Crystal	Symmetry	Method	ΔH_f [eV/atom]	measured
V7Ga	Im-3m	DFT (PBE)	-0.07	-
ZnBe3Se4	Pmn21	r²SCAN+rVV10	-0.90	-
LiMg2AlTe4	Pc	HSEsol	-0.92	-
m-LiMnO2	-	r²SCAN+U	-2.16	LiMnO2 (Pmmn): formation enthalpy = -839.4 kJ/mol (powder, 300 K)
NiPdPt2O6	Cmmm	DFT (r2SCAN)	-0.74	-
alpha-GaO(OH)	Pnma	DFT (r2SCAN)	-1.72	formation enthalpy = -1.827 eV/atom (powder, from solubility measurements and heat-capacity entropy)
Ti3PtB4	Pmmm	DFT (PBE)	-1.00	-
CuS2	C2/m	r²SCAN+rVV10	-0.19	-
Mn4FeCr3F20	P-1	r²SCAN+U	-2.92	-
(H3O)Cl3	C2/m	r²SCAN+D4	-0.71	-
MgTi6N3	R-3m	DFT (r2SCAN)	-1.26	-
Sr5Ni2O4Cl6	I4/mmm	DFT (r2SCAN)	-2.45	-
Rb2LiWBr6	R3m	DFT (r2SCAN)	-1.36	-
Hf3Co7Be2	R-3m	DFT (PBE)	-0.37	-
KI	P63/mmc	DFT (PBE)	-1.48	KI (Fm-3m): formation enthalpy = -330 kJ/mol (298 K, thermochemical table)
Li2NiCuH6	Fm-3m	DFT (r2SCAN)	-0.21	-
Sb2O3	P3	DFT (PBE)	-1.26	Sb2O3 (phase not stated): formation enthalpy = -708.8 kJ/mol (298 K)
RbCrF3	P3121	DFT (r2SCAN)	-2.88	-
NaZnN	P63/mmc	DFT (r2SCAN)	-0.11	-
ThCoAl2Si	I4mm	DFT (r2SCAN)	-0.61	-
Cs2Be2PtSe4	C2/m	DFT (r2SCAN)	-1.02	-
KNb3O8	P21/m	r²SCAN+rVV10	-2.87	-
Sr2PdH4	Cmc21	DFT (r2SCAN)	-0.54	-
AlSiO2(PO4)	I222	DFT (r2SCAN)	-2.84	-